Computed values

crystal & symmetry & case & experiment & theory & remark & result \\
\hline
YScInN3 & - & (010) film, about 7 Å thick (on the ordered crystal's own axes), with Al for the outermost Y & - & GGA-PBE & - & IP 4.68 eV \\
Sb2Se2Te & R3m & ultrathin sheet, 1-layer & - & LAK & doubtful & IP 5.48 eV \\
Pb4SnS3Te2 (010) surface & I4mm & slab thickness = 9.3 Å & - & r²SCAN+rVV10 & doubtful: it includes the strain energy of another functional's geometry & surface energy σ 0.30 J/m² \\
SnGe7 & P-43m & - & - & GFN1-xTB (tight binding) & - & polycrystalline shear modulus in the Voigt-Reuss-Hill approximation 29.95 GPa; Young's modulus E in the Hill approximation 78.56 GPa; enthalpy of mixing ΔH_mix with respect to pure Fd-3m tin and Fd-3m germanium -81.45 meV per atom; VRH Poisson's ratio 0.312; empirically estimated Vickers hardness 4.522 GPa; polycrystalline longitudinal elastic wave velocity v_l 4.600 km s⁻¹ \\
CdCrSe2 & R3m & - & - & GGA-PBEsol & - & volume 25.6 Å³ per atom \\
Si2GeSn (11-20) surface & R3m & H-capped slab of thickness 6.1 Å & - & GGA-PBEsol & - & IP 4.73 eV \\
SnC & P63mc & neutral Sn vacancy (site 2 of 2), 32-atom cell, Sn-rich & - & PET-OMat-S (machine-learned potential) & - & defect formation energy 5.85 eV \\
SnPbSeTe & P4/nmm & point defect Pb_Te[0], 32-atom cell, chemical potentials of the pure elements & - & rev-vdW-DF2 & doubtful & defect formation energy 1.52 eV \\
TiFe & - & (110) film, about 8 Å thick & - & r2SCAN meta-GGA & - & density of electronic states g(E) within roughly 0.2 eV on either side of the Fermi level 0.777 states/eV per atom \\
pyrite-type SnO2 & Pa-3 & point defect Cr_Sn, 1 in every 8 substituted & - & GGA-PBEsol & - & substitutional energy 0.46 eV \\
3R-MoSe2 & - & - & MoSe2 (3-layer polytype, R3m): optical gap = 1.51 eV (nanostructure, 2 layers, photoluminescence) & r²SCAN+rVV10 & - & calculated band-gap energy 1.00 eV \\
BaSrPI & R3m & - & - & MACE-MPA-0 (machine-learned potential) & - & formation energy from the elements -1.49 eV per atom \\